First-principles data

When PbZn₄S₄Te (#160) is calculated with HSE06, the mean electron mass is 0.77 m_e. We ran r2SCAN+rVV10 on Mn₂CoAl (#216) (+4.5% shear strain between [110] and [001]) (remark: doubtful: the run may have ended in a false, metastable or unconverged electronic or spin state) and found that its largest spin moment on one atom is 3.647 μB. We ran MACE-MPA-0 (machine-learned potential) on GeSiO₄ (#82) and found that its volume is 16 Å³/atom. When Mg₂AgZn₂Hg (#12) is calculated with HSE06, the volume is 19 Å³/atom. When LaHfGa₂ (#65) is calculated with PBEsol (remark: doubtful: it relaxed to a cell whose proportions differ from the given one's by over 8%), the volume is 21 Å³/atom. When Sn₄Si₃C (#156) is calculated with HSE06, the volume is 24 Å³/atom. When Pb₄Se₃S (#8) is calculated with BEEF-vdW, the calculated smallest direct gap is 1.016 eV. Experimentally, unstrained Ga2SeTe2 (defect zincblende, vacancies without long-range order, F-43m) has a band gap of 1.27 eV (optical transmission and reflectance). We ran GW (G₀W₀@r2SCAN) on Ga₂SeTe₂ (#9) (-1% biaxial strain in the (010) plane) and found that its calculated band gap is 2.1 eV. We ran HISS on SrAgGa₃ (#42) and found that its density of states within about 0.4 eV of the Fermi level is 0.296 states/eV per atom. When Au₂HPS₄ (#1) (+3% biaxial strain in the (001) plane) is calculated with PBEsol (remark: without LO-TO splitting), the top optical phonon is 2483 cm-1. When Ga₂Al₂PN₃ (#25) is calculated with PET-MAD-S 1.6 (machine-learned potential), the lowest optical phonon at the zone centre (negative if imaginary) is 134.8 cm⁻¹. We ran PBEsol on Y6ZnHg3In2 (I4mm) and found that its volume is 25 Å³/atom. When Zn₃Al (#221) is calculated with HSE06 (remark: doubtful: it includes the strain energy of another functional's geometry), the energy of formation is 0.1 eV/atom. When Cs₂MoOBr₅ (#107) (-3% biaxial strain in the (001) plane) is calculated with HSE06, the calculated band gap is 2.4 eV. We ran MS2 on Cd₂HgZn₃O₆ (#156) (remark: doubtful: it includes the strain energy of another functional's geometry) and found that its energy of formation is -1.1 eV/atom. We ran OFR2 on Sc₂SnSb (#166) and found that its volume is 25 Å³/atom.